| crystal | symmetry | case | method | remark | result | measured |
|---|---|---|---|---|---|---|
| CsB2VO6 | Pmn2_1 | - | PBE+U | - | lattice constant a 7.401 Å; length of lattice vector b 4.534 Å; c-axis length 9.342 Å | - |
| cubic BN | - | +1.5% equibiaxial strain in (111) | PBEsol | - | calculated lowest direct bandgap 8.473 eV | BN (hexagonal (layered), P63/mmc): smallest direct gap = 6.42 eV (film, 300 K, photocurrent excitation spectroscopy) |
| GaAl3N4 | Pm | Pm-type order, 33% pairs of dissimilar atoms | WC | doubtful: it includes the strain energy of another functional's geometry | relative energy vs. the Pmc21 ordering with 42% heteroatomic pairs 2.553 meV atom⁻¹ | - |
| Ba2YFe4O8 | Cmmm | - | PBE+U | - | magnetic moment per atom 0.07 μB per atom | - |
| MnP-type NiSi | Pnma | +1.5% biaxial strain in the (001) plane | PBEsol | - | volume 12.0 Å3/atom | unstrained NiSi (Pnma): volume = 12.10 Å³/atom (diffraction) |
| HfTi2V2N5 | R3m | +1.6% equibiaxial strain in (0001) | PBE | - | volume 9.8 Å3/atom | - |
| Pd2CoNi | P3m1 | - | LDA | - | magnetic moment per atom 0.78 μB per atom | - |
| BiNiO2S | Pmm2 | - | rev-vdW-DF2 | - | ΔEf -0.61 eV atom⁻¹ | - |